First-principles data

Task: estimate the hybrid DFT (HSE06) result for TlBiP2S6 [P21].
Answer: calculated band gap E<sub>g</sub> 2.5 eV
Experiment gives it an optical gap of 1.81 eV (at 298 K, by diffuse reflectance).

Q: What does DFT (r2SCAN) give for Ti<sub>5</sub>N<sub>2</sub> [C2/c]?
A: The E<sub>f</sub> is -1.2 eV atom⁻¹.

Task: estimate the r2SCAN+U result for Cu<sub>3</sub>SiO<sub>4</sub> [Cmme].
Answer: net spin moment 0.0 μ_B/atom

Q: What does hybrid DFT (HSE06) give for orthorhombic bismuth chromite?
A: The E<sub>f</sub> is -1.7 eV atom⁻¹.

Task: estimate the the RPA on formation and cohesion (on r2SCAN's orbitals) result for PtSbS [P2<sub>1</sub>3].
Answer: E<sub>coh</sub> (RPA) 4.12 eV atom⁻¹ and RPA formation energy -0.43 eV atom⁻¹

Q: What does DFT (r2SCAN) give for the (113) surface of Pd15PtCd4 [P4/mmm]?
A: The γ<sub>surf</sub> is 1.5 J m⁻².

Task: estimate the G0W0 with the Bethe-Salpeter equation (from r2SCAN) result for Al4HfO8 [C2/m].
Answer: calculated G0W0+BSE optical gap 5.57 eV, lowest direct exciton energy (G0W0+BSE) 5.62 eV and calculated E<sub>b</sub> of the optical-gap exciton 1.28 eV

Task: estimate the hybrid DFT (HSE06) result for CuMg2InSe4 [Cm].
Answer: calculated minimum direct band gap 1.00 eV and calculated band gap including spin-orbit coupling 0.98 eV

Q: What does r2SCAN+U give for La4MgMo2O12 [P-1]?
A: The mass density is 6.66 g/cm^3 and the decomposition energy ΔE<sub>d</sub> (compound minus competing phases) is 21 meV/atom.

Q: What does hybrid DFT (HSE06) give for Sr<sub>2</sub>GdCu<sub>3</sub>O<sub>7</sub> [Pmmm]?
A: The calculated band gap E<sub>g</sub> is 0.0 eV.

Task: estimate the hybrid DFT (HSE06) result for CoSbS [P213].
Answer: calculated minimum direct band gap 1.58 eV and calculated band gap including spin-orbit coupling 1.33 eV
In experiments on CoSbS (Pbca), the band gap is 0.69 eV (polycrystal, Arrhenius slope of the intrinsic resistivity above 700 K) and the band gap is 0.69 eV (thermal gap from high-temperature resistivity, Arrhenius fit of resistivity).

Q: What does DFT (r2SCAN) give for Mn<sub>3</sub>Ni [P6<sub>3</sub>/mmc]?
A: The calculated band gap E<sub>g</sub> is 0.0 eV.

Task: estimate the PBEsol+DMFT at 600 K, paramagnetic result for CaV<sub>4</sub>O<sub>9</sub> [P4/n].
Answer: maximum root-mean-square z component of the instantaneous local moment in DMFT 1.60 Bohr magnetons, DMFT long-time local moment along one axis in the paramagnetic state, maximum over sites 1.02 Bohr magnetons and calculated energy gap of the paramagnetic state from dynamical mean-field theory 1.19 eV

Task: estimate the r2SCANh result for half-Heusler ZrRhSb.
Answer: average volume per atom 21 Å^3/atom

Q: What does r2SCAN+U give for K<sub>2</sub>CeMnO<sub>4</sub> [P2/m]?
A: The mass density is 4.51 g/cm^3 and the decomposition energy ΔE<sub>d</sub> (compound minus competing phases) is 50 meV/atom.

Q: What does AMSET (on r2SCAN's bands) give for GaAl<sub>2</sub>As<sub>3</sub> [Cc]?
A: The μ<sub>e</sub> in the photovoltaic cell is 387.9 cm2/V·s and the hole mobility (μ<sub>h</sub>) of the cell's absorber is 196.0 cm2/V·s.